Computed values

ScInGa2S6 in R3 / PBEsol / volumetric mass density 4.159 g/cm^3 / mean distance to the closest neighbouring atom 2.432 angstrom / lattice parameter a 6.298 angstrom / unit cell dimension c 17.14 angstrom / average nearest-neighbor distance at the 4-coordinate S site 2.529 angstrom
BFeNi in Ima2, P = 4 GPa / LDA / total magnetic moment per atom 0.58 Bohr magnetons per atom
GeSb in Fm-3m / PET-OMat-S (machine-learned potential) / Hill-averaged shear modulus G<sub>H</sub> 19.42 GPa / VRH Young's modulus 53.06 GPa / elastic stiffness c11 125.5 GPa / elastic stiffness c12 36.09 GPa / elastic stiffness c44 10.25 GPa / Hill-averaged Poisson ratio 0.366
w-BN / PBE / lowest optical phonon frequency at Γ (imaginary shown as negative) 474.3 cm^-1
GePdPt in P-62m / SevenNet-l3i5 (machine-learned potential) / enthalpy of formation -0.50 eV/atom
ordered Cd<sub>0.5</sub>Zn<sub>0.5</sub>Se in R3m, (0001) plane strained biaxially by +1% / PET-OMAD-S+D3(BJ) (machine-learned potential) / energy relative to the unstrained structure 1.527 meV/atom / average of the two in-plane principal stresses (tension taken as positive) 0.994 GPa
cubic PbTiO3 in Pm-3m / PBE / volume per atom 12.6 Å3/atom [measured: PbTiO3 (P4mm): volume 12.66 Å³/atom (90 K, diffraction)]
As<sub>2</sub>Mg<sub>4</sub>S in P4/mmm / PET-OMat-S (machine-learned potential) / volume per atom 22.2 Å3/atom
Si<sub>4</sub>Ti<sub>3</sub>V in Pm, P = 10 GPa / PBE / volume per atom 13.7 Å3/atom
calcite-type BGaO<sub>3</sub>, (0001) plane strained biaxially by -1.2% / PBEsol (remark: doubtful) / orientationally averaged effective hole mass (harmonic average) 1.336 m_0
Ge3Si7 in Cm, +2.4% uniaxial strain along [100] / HSE06@PBE / theoretical minimum vertical band gap 1.150 eV
CoMoRuTi<sub>3</sub> in P4mm, ε<sub>biax</sub> = +1% in the (001) plane, all other strains zero / PBE / theoretical VBM–CBM gap 0.00 eV
2H-AlCuO<sub>2</sub> in P6<sub>3</sub>/mmc, P = 4 GPa / rigid-ion Morse (force field) / volume per atom 9.6 Å3/atom [measured: AlCuO2 (P63/mmc) at ambient pressure: volume 9.99 Å³/atom (diffraction)]
N<sub>3</sub>Ta<sub>2</sub>V in P-6m2 / r2SCAN (remark: doubtful: it includes the strain energy of another functional's geometry) / enthalpy of formation -1.27 eV/atom
Sn2SiGeO8 in Immm, -2.25% biaxial strain in the (001) plane / rigid-ion Morse (force field) / volume per atom 10.0 Å3/atom
In3P2As in P3m1 / PBEsol / enthalpy of formation -0.19 eV/atom